{"formula": "tetragonal YCu4O8Cl", "sg": "I4/mmm", "xc": "r2SCAN meta-GGA", "mean atomic volume [Å³/atom]": 13.4}
{"formula": "orthorhombic InTeI", "sg": "Pmn21", "xc": "r2SCAN+rVV10", "mean atomic volume [Å³/atom]": 39.1, "experimental value": "InTeI (P21/c): volume 38.96 Å³/atom (diffraction)"}
{"formula": "tetragonal Li2TlGaO4", "sg": "I-42m", "xc": "r2SCAN meta-GGA", "mean atomic volume [Å³/atom]": 11.9}
{"formula": "KCaAs", "sg": "F-43m", "xc": "r2SCAN+rVV10", "enthalpy of formation [eV per atom]": -0.67}
{"formula": "tetragonal OsInGa2", "sg": "P42/mnm", "xc": "DFT (PBE)", "net magnetization [μ_B/atom]": 0.00}
{"formula": "monoclinic Li4VO2F3", "sg": "C2/m", "xc": "r2SCAN+U", "net magnetization [μ_B/atom]": 0.00}
{"formula": "BaNiO3-type BaZrSe3", "xc": "r2SCAN+rVV10", "enthalpy of formation [eV per atom]": -1.89}
{"formula": "monoclinic YHf2O5F", "sg": "Pc", "xc": "r2SCAN meta-GGA", "enthalpy of formation [eV per atom]": -3.89}
{"formula": "CuNiO2", "sg": "C2/c", "xc": "r2SCAN meta-GGA", "net magnetization [μ_B/atom]": 0.00}
{"formula": "cubic TlBa2TaO6", "sg": "Fm-3m", "xc": "DD-r2SCANH with spin-orbit coupling", "offset of the lowest direct gap above the band gap computed with DD-r²SCANH [eV]": 0.35}
{"formula": "monoclinic Fe2O3·2H2O", "sg": "C2", "xc": "r2SCAN+U+rVV10", "enthalpy of formation [eV per atom]": -1.25}
{"formula": "tetragonal GdIrSi3", "sg": "I4mm", "xc": "r2SCAN meta-GGA", "computed bandgap [eV]": 0.00}
{"formula": "CuCrO(AsO4)", "sg": "C2/c", "xc": "r2SCAN meta-GGA", "computed bandgap [eV]": 0.78}
{"formula": "orthorhombic ErPtZn", "sg": "Pnma", "xc": "r2SCAN meta-GGA", "remark": "4f moments left out", "net magnetization [μ_B/atom]": 0.00}
{"formula": "hexagonal Ti3Fe3BeGe2", "sg": "P-62m", "xc": "r2SCAN meta-GGA", "crystallographic density Dx [g/cm³]": 6.45, "cohesion energy [eV per atom]": 4.82, "D(EF) [per eV per atom]": 0.472}
{"formula": "Y2WO6", "sg": "C2/m", "xc": "r2SCAN meta-GGA", "bulk elastic modulus [GPa]": 123}
{"formula": "monoclinic NaCrO2(SO4)", "sg": "C2/m", "xc": "r2SCAN+U", "enthalpy of formation [eV per atom]": -1.79}
{"formula": "rhombohedral Li2MgTi3O8", "sg": "R-3m", "xc": "r2SCAN+U", "net magnetization [μ_B/atom]": 0.00}
{"formula": "YRu3Si2", "sg": "P6/mmm", "xc": "r2SCAN meta-GGA", "computed bandgap [eV]": 0.00}
{"formula": "MnP-type FeS", "sg": "Pnma", "xc": "r2SCAN+rVV10", "crystallographic density Dx [g/cm³]": 5.05, "E_compound − E_competing phases [meV per atom]": 29, "cohesion energy [eV per atom]": 4.50, "D(EF) [per eV per atom]": 0.17, "experimental value": "FeS (phase not stated): cohesive energy 792 kJ/mol (heats of formation); FeS (α, P-62c): density 4.74 g/cm³"}
{"formula": "TbAuIn", "sg": "P-62m", "xc": "r2SCAN meta-GGA", "enthalpy of formation [eV per atom]": -0.88}
{"formula": "alpha-Cr2O3", "case": "transition: Néel", "xc": "r2SCAN+U fit to orders, Monte Carlo", "antiferromagnetic ordering temperature T_N by total-energy mapping [K]": 203, "experimental value": "Néel temperature 307 K (approximate)"}
{"formula": "cubic LaIrSi", "sg": "P213", "xc": "DFT (PBE)", "computed bandgap [eV]": 0.00, "experimental value": "band gap 0 eV (a metal, no gap)"}
{"formula": "monoclinic Na2TiO3", "sg": "Cc", "xc": "HSE06 hybrid DFT", "computed minimum direct band gap [eV]": 5.67, "crystallographic density Dx [g/cm³]": 2.65, "E_compound − E_competing phases [meV per atom]": 59, "experimental value": "Na2TiO3 (phase not stated): density 3.19 g/cm³"}
{"formula": "orthorhombic Nb2Re4BeC", "sg": "Amm2", "case": "nonmagnetic calculation", "xc": "r2SCAN meta-GGA", "mean atomic volume [Å³/atom]": 13.2}
{"formula": "tetragonal Li3V4N8", "sg": "P-4", "xc": "r2SCAN meta-GGA", "enthalpy of formation [eV per atom]": -0.78}
{"formula": "hexagonal V5CoB12", "sg": "P6/mmm", "xc": "r2SCAN meta-GGA", "enthalpy of formation [eV per atom]": -0.61}
{"formula": "rhombohedral Ho3ScO6", "sg": "R-3", "xc": "DFT (PBE)", "crystallographic density Dx [g/cm³]": 7.47, "E_compound − E_competing phases [meV per atom]": -6}
{"formula": "tetragonal LaRu2P2", "sg": "I4/mmm", "case": "nonmagnetic calculation", "xc": "r2SCAN meta-GGA", "mean atomic volume [Å³/atom]": 17.8}
{"formula": "hexagonal HfZr2TiAl3", "sg": "P-6m2", "xc": "r2SCAN meta-GGA", "crystallographic density Dx [g/cm³]": 6.20, "cohesion energy [eV per atom]": 5.17, "D(EF) [per eV per atom]": 0.41}
{"formula": "tetragonal KRh4Zn2P2", "sg": "P4/mmm", "case": "compare: mixture", "xc": "DFT-LDA", "volume V calculated within the local density approximation (LDA) [Å³/atom]": 15.87, "E_form calculated within the LDA [eV per atom]": -0.579}
{"formula": "monoclinic KBiSc2Se6", "sg": "Cm", "xc": "HSE06+D3", "enthalpy of formation [eV per atom]": -1.31}